Computed values

FeWN2 (P63/mmc) | PBE | max. atomic moment: 3.00 μB | magnetisation μ_0M: 0.00 T | magnitude of the spin polarisation of the Fermi-level density of states: 0.0 % | energy of the lowest non-ferromagnetic order relative to the ferromagnetic state: -53 meV per magnetic atom
ScMgCo₄ (F4̄3m) | r2SCAN | max. atomic moment: 1.75 μB | magnetisation μ_0M: 0.81 T | magnitude of the spin polarisation of the Fermi-level density of states: 62 % | energy of the lowest non-ferromagnetic order relative to the ferromagnetic state: 86 meV per magnetic atom
MnO₂ (C2/m) | r²SCAN+U | max. atomic moment: 2.70 μB | magnetisation μ_0M: 0.19 T | energy of the lowest non-ferromagnetic order relative to the ferromagnetic state: -16 meV per magnetic atom [experiment: MnO2 (P42/mnm): ordered moment = 2.34 μB (for Mn)]
VOF (P2₁/c) | r²SCAN+U | max. atomic moment: 1.51 μB | magnetisation μ_0M: 0.70 T | energy of the lowest non-ferromagnetic order relative to the ferromagnetic state: 1 meV per magnetic atom
Na₃FeO₂ (Fmmm) | r2SCAN | max. atomic moment: 2.60 μB | magnetisation μ_0M: 0.00 T | energy of the lowest non-ferromagnetic order relative to the ferromagnetic state: -28 meV per magnetic atom
KCoMnF₇ (Imma) | r²SCAN+U | max. atomic moment: 2.59 μB | magnetisation μ_0M: 0.49 T | energy of the lowest non-ferromagnetic order relative to the ferromagnetic state: 4 meV per magnetic atom
Gd₂NiZn₃ (Pmc2₁) | PBE | max. atomic moment: 6.98 μB | magnetisation μ_0M: 0.00 T | magnitude of the spin polarisation of the Fermi-level density of states: 0.0 % | energy of the lowest non-ferromagnetic order relative to the ferromagnetic state: -3 meV per magnetic atom
EuMgMo₂N₄ (P3̄m1) | r2SCAN (remark: the magnetic order is undecided) | max. atomic moment: 6.59 μB | magnetisation μ_0M: 0.94 T | magnitude of the spin polarisation of the Fermi-level density of states: 84 % | energy of the lowest non-ferromagnetic order relative to the ferromagnetic state: 0.0 meV per magnetic atom